BEEF-vdW predicts that FePdS2 (space group P-6m2) (at 16 GPa) (remark: doubtful) has an average volume per atom of 13.9 Å3/atom. hybrid DFT (HSE06) predicts that MnFeCo20Cu2 (space group Amm2) has a density of states N(E) averaged over approximately E_F ± 0.4 eV of 0.336 states/eV per atom, a spin polarization near the Fermi level of -37.98 % and a largest local spin magnetic moment μ_spin of 3.620 μB. PET-OMat-S (machine-learned potential) predicts that Mn5Ni (space group P4/mmm) has an average volume per atom of 11.3 Å3/atom. DFT-PBEsol predicts that TaWV2C4 (space group C2/m) (on the lattice of ZrWV2C4) has a modulus of rigidity (Hill average) of 194.2 GPa, a modulus of elasticity (Hill average) of 475.3 GPa, a Poisson's ratio from the Hill-averaged bulk and shear moduli of 0.223, a longitudinal sound velocity v_l (polycrystalline) of 7.164 km/s, a transverse wave speed c_T in a polycrystalline solid of 4.276 km/s and a θ_D^el of 652.8 K. hybrid DFT (HSE06) gives W3Pd2 (space group I4/mmm) (+1% biaxial strain in the (110) plane) a density of states N(E) averaged over approximately E_F ± 0.2 eV of 0.584 states/eV per atom, an E_strain of 1.809 meV atom⁻¹ and a ⟨σ_∥⟩ (tension positive) of 1.545 GPa. DFT (r2SCAN) predicts that LaYNi2Ge4 (space group Amm2) (+1.5% biaxial strain in the (001) plane) has a density of states N(E) averaged over approximately E_F ± 0.2 eV of 0.433 states/eV per atom, an E_strain of 3.410 meV atom⁻¹ and a ⟨σ_∥⟩ (tension positive) of 2.049 GPa. HSE06+D3 predicts that 4H-GaSe (-2.4% uniaxial strain along [1-100]) has a lattice parameter along the a axis of 3.699 Å, a unit-cell parameter c of 33.00 Å, a theoretical density of 4.979 g/cc, an average distance from each atom to its closest neighbor of 2.437 Å, a minimum distance from Se to its nearest neighbors of 2.437 Å and a longest Se–X distance (X = first-shell neighbor) of 2.454 Å. Measurements on unstrained GaSe (4-layer polytype, P63mc) find a = 3.755, c = 31.99 Å (crystal structure determination). Measurements on unstrained GaSe (hexagonal, layered) find a density of 5.03 g/cm³. MN12-SX predicts that Be3Hg3SeTe5 (space group P3m1) (+2% uniaxial strain along [0001], other dimensions held) has a calculated band-gap energy of 0.24 eV. hybrid DFT (HSE06) gives Au2SiS2Se (space group Imm2) a density of states N(E) averaged over approximately E_F ± 0.2 eV of 0.046 states/eV per atom. r2SCAN+rVV10 predicts that HgPbSe2 (space group P-4m2) has an enthalpy of formation of -0.26 eV atom⁻¹. PET-MAD-S 1.6+D3(BJ) (machine-learned potential) predicts that chalcopyrite LiGaSe2 has an enthalpy of formation of -1.07 eV atom⁻¹. AM05 predicts that SrSnS2 (space group R-3m) has an enthalpy of formation of -1.18 eV atom⁻¹. PET-MAD-S 1.6 (machine-learned potential) gives K2NaLaF6 (space group I4/m) an enthalpy of formation of -3.52 eV atom⁻¹. r2SCAN+D3(BJ) gives C10H4N2S2 (space group P2_1/c) (+3% biaxial strain in the (010) plane) a longest S–X distance (X = first-shell neighbor) of 1.728 Å. HSE03 gives a 2D form of CuCl2 (-2.4% uniaxial strain in its plane, at right angles to a shortest lattice vector) a calculated band-gap energy of 2.20 eV. DFT (r2SCAN) predicts that HfNbCoSi2 (space group I-4m2) has an enthalpy of formation of -0.13 eV atom⁻¹. r2SCAN+D3(BJ) gives Sb3InTe6 (space group R3m) an enthalpy of formation of -0.20 eV atom⁻¹. DFT (r2SCAN) gives La3AuGa5 (space group P-62m) a calculated band-gap energy of 0.00 eV. SOGGA11 gives Co3Pb (space group Cmcm) a calculated band-gap energy of 0.00 eV. PET-OMat-S (machine-learned potential) gives Ag2AuIn (space group P4/mmm) an enthalpy of formation of -0.11 eV atom⁻¹. SCAN+rVV10 predicts that BiAsS4 (space group I-4) (remark: doubtful: it relaxed to a cell whose proportions differ from the given one's by over 8%) has an enthalpy of formation of -0.09 eV atom⁻¹. DFT (r2SCAN) predicts that Cu2InSn (space group Pmmn) (started as Pmmn) has a density of states N(E) averaged over approximately E_F ± 0.2 eV of 0.326 states/eV per atom. DFT (r2SCAN) gives Ir3Sn4 (space group C2/m) (-3.6% uniaxial strain along [100]) a density of states N(E) averaged over approximately E_F ± 0.2 eV of 0.505 states/eV per atom and a uniaxial stress (+ tensile, − compressive) of -5.242 GPa. PET-OMat-S (machine-learned potential) gives WRuCo4 (space group F-43m) a modulus of rigidity (Hill average) of 111.0 GPa, a modulus of elasticity (Hill average) of 266.8 GPa, an elastic tensor component C11 of 308.4 GPa, an elastic tensor component C12 of 69.48 GPa, an elastic tensor component C44 of 105.7 GPa and a Poisson's ratio from the Hill-averaged bulk and shear moduli of 0.202. DFT (r2SCAN) gives Cd2LaRh (space group Cmcm) (+3% uniaxial strain along [010]) a density of states N(E) averaged over approximately E_F ± 0.2 eV of 0.535 states/eV per atom, an E_strain of 6.308 meV atom⁻¹ and a uniaxial stress (+ tensile, − compressive) of 2.993 GPa. hybrid DFT (HSE06) predicts that MoZrSe3Te (space group Pm) has a calculated band-gap energy of 0.00 eV. MACE-MPA-0 (machine-learned potential) gives CaCdTi4O8 (space group Amm2) a lowest zone-center optical phonon frequency (negative if imaginary) of 63.43 cm^-1. GLLB-SC predicts that cotunnite-type CdF2 (on the lattice of CaF2) has an average electron effective mass of 0.43 m_e. When unstrained CdF2 (Fm-3m) is measured, the electron mass is 0.4 m_e. DFT-PBEsol gives gamma-Li3PO4 (+3% biaxial strain in the (010) plane) a lowest zone-center optical phonon frequency (negative if imaginary) of 83.79 cm^-1. hybrid DFT (HSE06) gives KNaPH (space group P3m1) (+3% uniaxial strain along [11-20]) an average electron effective mass of 0.28 m_e. DFT (r2SCAN) gives Lu2O3 (space group Cmcm) (-3% biaxial strain in the (010) plane) a median of the energy distribution of optical transitions of 9.696 eV, an E_strain of 26.88 meV atom⁻¹ and a ⟨σ_∥⟩ (tension positive) of -11.13 GPa. PET-OMat-S (machine-learned potential) gives Li2CaAsP (space group Fmm2) (Fmm2 order) an average volume per atom of 18.2 Å3/atom.